First-principles data

As measured, unstrained KNbO3 (P4mm) has a volume of 12.98 Å³/atom (diffraction). According to DFT-PBE, tetragonal potassium metaniobate (+2.25% biaxial strain in the (001) plane) has a cell volume per atom of 13.8 Å^3/atom.
When Ni3Fe (Pm-3m) is measured, the ordered moment is 2.99 μB (Cu3Au type, for Fe, ordered state). At the RPBE level, L12 Ni3Fe shows a DOS near EF (about ±0.2 eV) of 0.710 states/eV per atom, an average Fermi velocity of 3.447 10⁵ m/s, a spin polarisation near the Fermi level of -59.24 % and a largest on-site spin moment of 3.100 Bohr magnetons.
At the PET-OMat-S (machine-learned potential) level, molybdenum fluoride (MoF) in Fm-3m, cubic (at 10 GPa) shows a cell volume per atom of 16.4 Å^3/atom.
At the DFT-PBE level, Ba2TiSnO6 in P4/mmm shows a theoretical Eg^dir of 1.944 eV.